Computed values

Formula, Space group, Case, experimental value, Functional, Remark, Atomic volume [A^3/atom]
BaSrHfSnO6, No. 216, -, -, DFT (PBEsol), -, 13.9
CdHgI4, No. 115, -, -, PBE+D3, -, 41.5
Ti2Nb3CrN6, No. 156, +1% uniaxial strain along [11-20], -, DFT (PBEsol), -, 9.8
Ga4Al4P7As, P3m1, -, -, DFT (PBEsol), -, 20.6
BiScO3, P4mm, -, BiScO3 (C2): volume = 13.73 Å³/atom (diffraction), DFT-LDA, -, 13.8
B1 CdTe, -, -, CdTe (F-43m): volume = 34.01 Å³/atom (diffraction), DFT (PBEsol), -, 27.0
FeSn2, No. 69, -, "FeSn2 (I4/mcm): volume = 18.92 Å³/atom (295 K, diffraction)", DFT (PBE), -, 19.1
Hf6CoNi3Si6, No. 8, +1.5% biaxial strain in the (001) plane, -, PET-OMat-S (machine-learned potential), -, 15.5
GaAlBN3, No. 156, -, -, MACE-MPA-0 (machine-learned potential), -, 9.4
trigonal Se, P3221, +1% biaxial strain in the (0001) plane, unstrained Se (P3221): volume = 27.10 Å³/atom (diffraction), r²SCAN+D3(BJ), -, 27.4
HgZnSSe, P3m1, +1.6% biaxial strain in the (0001) plane, -, DFT (PBEsol), -, 24.4
Al6N5P, P3m1, +2% biaxial strain in the (0001) plane, -, DFT (PBEsol), -, 12.0
MgHg2S2Se, No. 156, -, -, r²SCAN+D3(BJ)-ATM, -, 25.7
Cs2LiInI6, No. 123, at 1 GPa, -, DFT (PBE), -, 40.4
In2Ga3P2As3, No. 44, -1.5% uniaxial strain along [001], -, CHGNet 0.3.0 (machine-learned potential), -, 24.5
ZnAl2O4 spinel, Fd-3m, -, volume = 9.46 Å³/atom (diffraction), DFT (PBEsol), -, 9.5
MgCd2S3, No. 186, -1% biaxial strain in the (10-10) plane, -, DFT (PBE), -, 24.8
Al2GaNAs2, No. 71, at 2 GPa, -, DFT (PBEsol), -, 14.5
bcc Sb, -, -, "Sb (R-3m): volume = 29.96 Å³/atom (4 K, diffraction)", PBE+D3(BJ), -, 25.6
BaSrZr2O6, Amm2, -1.5% biaxial strain in the (010) plane, -, DFT (PBE), -, 14.6
ScLuO3, No. 156, -, -, SevenNet-0 (machine-learned potential), -, 12.0
GeC, No. 194, -, -, MACE-MPA-0+D3(BJ) (machine-learned potential), -, 15.1
ZrO2, No. 137, -, volume = 11.16 Å³/atom (diffraction), MACE-MPA-0+D3(BJ) (machine-learned potential), -, 11.5
PdAg3Cu2Sn2, Pm, -0.5% biaxial strain in the (100) plane, -, PET-MAD-S 1.6 (machine-learned potential), -, 16.8
ThFe2, No. 227, at 6 GPa, ThFe2 (I4/mmm) at ambient pressure: volume = 26.69 Å³/atom (diffraction), DFT (PBEsol), -, 15.1
InGaPAs, P3m1, -, -, optB88-vdW, -, 25.5
diamond-cubic Ge, No. 227, at 3 GPa, "Ge (Fd-3m) at ambient pressure: volume = 22.63 Å³/atom (298 K, diffraction)", WC, -, 22.1
Na2In2GeS6, Cc, +2.25% uniaxial strain along [100], "unstrained Na2In2GeS6 (Cc): volume = 25.07 Å³/atom (293 K, diffraction)", DFT (PBE), -, 26.8
Ga4PAs2Sb, No. 6, -2.4% biaxial strain in the (001) plane, -, PET-MAD-S 1.6 (machine-learned potential), -, 22.7
GaAlN2, Cm, Cm order with 44% unlike pairs, -, DFT (PBEsol), -, 10.9
Ge13C3, No. 8, -, -, GFN1-xTB (tight binding), doubtful: it relaxed to a cell whose proportions differ from the given one's by over 8%, 20.0
CrMo2N3, P-3m1, -, -, DFT (PBEsol), -, 9.2